Simulation summary

Rb2AgO2 (space group C2/m), spin-restricted; r²SCAN; average volume per atom: 21 Å3/atom
Fe3InN (space group Pm-3m); r²SCAN; average volume per atom: 12 Å3/atom
Ba2CrP2 (space group Ibam); r2SCAN+rVV10; average volume per atom: 28 Å3/atom
Ac6CoInGe (space group Immm); r²SCAN; average volume per atom: 36 Å3/atom
ThCoSi3 (space group I4mm); r²SCAN; average volume per atom: 16 Å3/atom
Na2AgAuS2 (space group C2/c); PBEsol; average volume per atom: 22 Å3/atom
CuTaO3 (space group C2/m); r²SCAN; average volume per atom: 14 Å3/atom
Cu3NiS4 (space group I-42m); PBEsol; average volume per atom: 16 Å3/atom
YZrN (space group P-3m1); rev-vdW-DF2; average volume per atom: 18 Å3/atom
NiV(OH)6 (space group R3); r2SCAN+U+rVV10; average volume per atom: 7 Å3/atom
(SF2)(SOF2) (space group P1); r2SCAN+D4; average volume per atom: 17 Å3/atom
FeVO4 (space group F-43m); HSE06; average volume per atom: 23 Å3/atom [lab value: FeVO4 (Cmcm): volume = 11.86 Å³/atom (diffraction)]
α-AgSbS2 (space group C2/c); r²SCAN; average volume per atom: 24 Å3/atom [lab value: volume = 23.17 Å³/atom (diffraction)]
Cs2HfF6 (space group P-3m1); PBE; average volume per atom: 21 Å3/atom [lab value: volume = 19.65 Å³/atom (diffraction)]
Sm3O4Br (space group Cmcm); PBE; average volume per atom: 19 Å3/atom
KLiSe (space group P4/nmm); r²SCAN; average volume per atom: 24 Å3/atom [lab value: volume = 24.62 Å³/atom (diffraction)]
Tl3OI (space group Pm-3m); r2SCAN+rVV10; average volume per atom: 29 Å3/atom
EuZnSn (space group Pnma); r²SCAN; average volume per atom: 25 Å3/atom
Hf3Co2In4 (space group P-6); r²SCAN; average volume per atom: 19 Å3/atom
ScAlGe (space group Cmcm); PBE; average volume per atom: 18 Å3/atom
KBS2 (space group R-3c); r²SCAN; average volume per atom: 25 Å3/atom [lab value: volume = 24.41 Å³/atom (diffraction)]
Ca2MnCl6 (space group C2/m); r2SCAN+U; average volume per atom: 35 Å3/atom
EuYF5 (space group P4/nbm); r²SCAN; average volume per atom: 13 Å3/atom
SrCu2O2 (space group I41/amd); r2SCAN+rVV10; average volume per atom: 14 Å3/atom
Ba2La2Cu4O9 (space group P4mm); r²SCAN; average volume per atom: 14 Å3/atom
Be2FeN2 (space group P-3m1); r²SCAN; average volume per atom: 8 Å3/atom
L12 Pt3Pb (space group Pm-3m), spin-restricted; r²SCAN; average volume per atom: 17 Å3/atom [lab value: Pt3Pb (Pm-3m): volume = 16.71 Å³/atom (diffraction)]
RbAgO (space group I4/mmm); PBE; average volume per atom: 26 Å3/atom [lab value: volume = 23.74 Å³/atom (diffraction)]
ZnCo4O8 (space group F-43m); r²SCAN; average volume per atom: 10 Å3/atom
Li2FeC (space group P6/mmm); r²SCAN; average volume per atom: 12 Å3/atom
Rb3Mg2PbBi3 (space group Pmmn); r2SCAN+rVV10; average volume per atom: 38 Å3/atom
U2N3 (space group P-3m1); r²SCAN; average volume per atom: 14 Å3/atom [lab value: volume = 13.82 Å³/atom (diffraction)]